## Ag5Au3Si2 (#123)
DFT (r2SCAN) results
formation energy: 0.1 eV per atom

## Co5Pt2Ga (#38)
DFT (r2SCAN) results
volume: 12 Å³ per atom

## HfTiSbTe6 (#149), NM calculation
r2SCAN+rVV10 results
density: 6.70 g/cm³
cohesive energy: 3.86 eV/atom
states at Fermi level: 0.428 per eV per atom

## NiNbO4 (#12)
DFT (r2SCAN) results
shear modulus: 49 GPa
Young's modulus: 135 GPa

## Sc4Pt4BiSb3 (#215)
DFT (r2SCAN) results
density: 9.79 g/cm³
energy above competing phases: 2 meV/atom
cohesive energy: 5.31 eV/atom

## Y9Sb7O24 (#160)
DFT (r2SCAN) results
volume: 15 Å³ per atom

## Fe5Si2S (I4/mmm)
DFT (r2SCAN) results
remark: the magnetic order is undecided
largest atomic moment: 2.84 μB
magnetisation: 1.03 T
size of the spin polarisation at Fermi level: 0.00 %
lead of parallel spins over the best other order: 0.0 meV per magnetic atom

## ordered Mg0.25Zn0.75S (#161)
DFT (r2SCAN) results
density: 4.13 g/cm³
energy above competing phases: 220 meV/atom
cohesive energy: 3.18 eV/atom

## Al2Te2S (#9)
r2SCAN+rVV10 results
density: 3.89 g/cm³
energy above competing phases: 51 meV/atom
cohesive energy: 3.84 eV/atom

## InCrMo2O6 (#146)
derived from the RPA on the spins' coupling (on r2SCAN+U's orbitals) results
lead of the best antiparallel order over parallel spins by the RPA: 182 meV per magnetic atom

## ordered V3Sb0.5P0.5 (#53)
DFT (r2SCAN) results
bulk modulus: 202 GPa

## Li2AcV2O6 (Pmma)
DFT (r2SCAN) results
largest atomic moment: 1.14 μB
magnetisation: 0.00 T
lead of parallel spins over the best other order: -28 meV per magnetic atom

## NiTiO3 (#161)
r2SCAN+U results
largest atomic moment: 1.67 μB
magnetisation: 0.00 T
lead of parallel spins over the best other order: -7.1 meV per magnetic atom
experimental value: NiTiO3 (trigonal, R-3): ordered moment = 2.2 μB (for Ni, 4.2 K); NiTiO3 (R-3): saturation moment per atom = 0.446 μB (in a saturating field, 1.5 K, pulsed-field magnetisation)

## Mg2MnWN4 (#11)
DFT (r2SCAN) results
largest atomic moment: 2.62 μB
magnetisation: 0.00 T
size of the spin polarisation at Fermi level: 0.00 %
lead of parallel spins over the best other order: -20.8 meV per magnetic atom

## PI3 (#173)
AFQMC on cohesion (against r2SCAN) results
correction by AFQMC to the cohesive energy: 0.17 eV per atom

## LiBiO2 (#9)
optB86b-vdW results
magnetic moment: 0.0 μB per atom

## Cu16Fe6O17 (#5)
hybrid DFT (HSE06) results
calculated band gap: 2.1 eV

## Y2GaP3 (#139)
r2SCAN+rVV10 results
volume: 21 Å³ per atom

## V6Ni5Cu4 (#136)
DFT (r2SCAN) results
formation energy: 0.0 eV per atom

## FeSi2 (#62)
hybrid DFT (HSE06) results
calculated least direct gap: 1.28 eV
experimental value: FeSi2 (β, Cmce): smallest direct gap = 0.87 eV (77 K, optical measurements)

## Fe4CoBe2Si (#140)
DFT (r2SCAN) results
magnetic moment: 1.4 μB per atom

## LuVGe (I4/mmm)
DFT (PBEsol) results
density: 9.29 g/cm³
states at Fermi level: 1.03 per eV per atom

## TaRhCu (Cmcm)
DFT (r2SCAN) results
density: 13.17 g/cm³
energy above competing phases: -25 meV/atom
cohesive energy: 6.15 eV/atom
states at Fermi level: 0.28 per eV per atom

## Co3NiSn2 (P-3)
DFT (r2SCAN) results
remark: the magnetic order is undecided
largest atomic moment: 1.91 μB
magnetisation: 0.62 T
size of the spin polarisation at Fermi level: 46 %
lead of parallel spins over the best other order: 0.0 meV per magnetic atom

## AgInZrTe4 (#1)
r2SCAN+rVV10 results
calculated least direct gap: 0.10 eV

## Nb2Mn3Be (R-3m), (21-31) surface, no spin
DFT (PBEsol) results
surface energy: 3.3 J/m²

## Ca2MnTaO6 (#14)
DFT (r2SCAN) results
density: 5.88 g/cm³
cohesive energy: 6.27 eV/atom
experimental value: CaMn0.5Ta0.5O3 (alloy, orthorhombic perovskite, Pnma): density = 5.811 g/cm³ (X-ray density)

## SrCuS2O6 (#4)
hybrid DFT (HSE06) results
remark: the magnetic order is undecided
magnetic moment: 0.1 μB per atom

## V2NiCu (P21/m)
DFT (r2SCAN) results
formation energy: -0.1 eV per atom

## Cu4WSe5 (#2)
r2SCAN+rVV10 results
formation energy: -0.3 eV per atom

## Cu2Mo3TeS4 (#191)
DFT (r2SCAN) results
density: 4.70 g/cm³
cohesive energy: 4.08 eV/atom
states at Fermi level: 0.248 per eV per atom

## PdNbO4 (#15)
DFT (r2SCAN) results
magnetic moment: 0.0 μB per atom